{"formula": "InN2Sc", "sg": "R-3m, No. 166", "case": "-2% biaxial strain in the (10-10) plane", "xc": "PBEsol", "volume [Å3/atom]": 11.7}
{"formula": "rock-salt ScP", "sg": "Fm-3m", "xc": "r²SCAN", "volume [Å3/atom]": 18.9, "experiment": "volume 18.74 Å³/atom (diffraction)"}
{"formula": "rhombohedral BiFeO3", "sg": "R3c", "case": "-0.75% biaxial strain in the (0001) plane", "xc": "PBEsol", "volume [Å3/atom]": 12.0, "experiment": "unstrained BiFeO3 (R3c): volume 12.47 Å³/atom (295 K, diffraction)"}
{"formula": "Ni5S8", "sg": "C2/m, No. 12", "xc": "MACE-MPA-0 (machine-learned potential)", "volume [Å3/atom]": 15.9}
{"formula": "β-tin monosulfide", "sg": "Cmcm, No. 63", "case": "-0.5% biaxial strain in the (100) plane", "xc": "PBEsol", "volume [Å3/atom]": 22.8, "experiment": "unstrained SnS (Pnma): volume 24.54 Å³/atom (diffraction)"}
{"formula": "AlB2-type NbB2", "sg": "P6/mmm", "case": "-1.2% biaxial strain in the (0001) plane", "xc": "optB88-vdW", "volume [Å3/atom]": 9.3}
{"formula": "Cd4HgSe5", "sg": "P3m1, No. 156", "xc": "Stillinger-Weber (force field)", "volume [Å3/atom]": 27.8}
{"formula": "N4Nb3Ta", "sg": "P-6m2, No. 187", "case": "+1.6% uniaxial strain along [11-20]", "xc": "PET-MAD-S 1.6 (machine-learned potential)", "volume [Å3/atom]": 10.8}
{"formula": "GaN3Sc2", "sg": "P-3m1, No. 164", "case": "-1% biaxial strain in the (0001) plane", "xc": "PET-OMAD-S (machine-learned potential)", "volume [Å3/atom]": 10.4}
{"formula": "PdSi", "sg": "Fm-3m", "case": "at 1.5 GPa", "xc": "PBE", "volume [Å3/atom]": 16.1, "experiment": "PdSi (Pnma) at ambient pressure: volume 14.51 Å³/atom (diffraction)"}
{"formula": "hexagonal close-packed zirconium", "case": "-1.5% biaxial strain in the (10-10) plane", "xc": "r²SCAN", "volume [Å3/atom]": 23.1, "experiment": "unstrained Zr (P63/mmc): volume 23.28 Å³/atom (diffraction)"}
{"formula": "C3Hf2Ti", "sg": "I4/mmm, No. 139", "xc": "LDA", "volume [Å3/atom]": 11.3}